First-principles data

HgZn3Pt4Hf4 (P-1, #2) | MACE-MPA-0 (machine-learned potential) (remark: doubtful: the cell and its end members may not have kept one structure) | mixing enthalpy with respect to Cmcm HfPtZn and Cmcm HfPtHg: 8.363 meV/atom
Ga2In5P3As4 (R3m, #160) | PBEsol | atomic volume: 25.4 Å3/atom
MoSi2-type PdTi2 (I4/mmm, #139), biaxially strained by +0.75% in the (110) plane | PBEsol | atomic volume: 15.7 Å3/atom; vs lab value: unstrained PdTi2 (I4/mmm): volume = 16.00 Å³/atom (diffraction)
ScSrBaSbO6 (F-43m, #216) | r2SCAN (remark: doubtful: the cell and its end members may not have kept one structure) | mixing enthalpy with respect to Fm-3m Ba2ScSbO6 and Fm-3m Sr2ScSbO6: 5.272 meV/atom
Ca6GeO8 (Fm-3m) | HSE06 | calculated minimum vertical band gap: 4.367 eV
SnAlTe3 (P-31m, #162), biaxially strained by +2% in the (0001) plane, cell otherwise fixed | RS-DDH | calculated minimum vertical band gap: 1.082 eV
B4P3Sb (Amm2, #38) | r2SCAN | formation energy per atom: -0.16 eV/atom
Fr2LuAgBr6 (Fm-3m), +1.5% uniaxial strain along [110], other dimensions held | r2SCAN+D3(BJ)-ATM (remark: without LO-TO splitting) | top zone-centre optical mode: 184 cm⁻¹
Al8Zr3Lu (P3m1, #156) | PBEsol | atomic volume: 17.7 Å3/atom
AlRbSbH (P3m1, #156) | r2SCAN0 | atomic volume: 26.5 Å3/atom
Nb6PdRh (Pm-3) | PET-OMAD-S (machine-learned potential) | atomic volume: 16.8 Å3/atom
TiNbN2 (Pmc21, #26) | PBEsol | incompressibility: 301 GPa
CsGeSbBr6 (P312, #149) | MACE-MPA-0 (machine-learned potential) (remark: without LO-TO splitting) | top zone-centre optical mode: 195 cm⁻¹
KHI2 (I4/mcm, #140) | HSE06 | lowest optical phonon frequency at Γ (imaginary shown as negative): 24.38 cm⁻¹
Mg5Sr (P6/mmm, #191) | vdW-DF2 (remark: without LO-TO splitting) | top zone-centre optical mode: 266 cm⁻¹
ScSr2SbO6 (I4/m, #87), biaxially strained by +1.6% in the (110) plane | PBEsol | strain energy E_s: 6.686 meV/atom | mean in-plane stress σ_∥ (positive = tensile): 5.032 GPa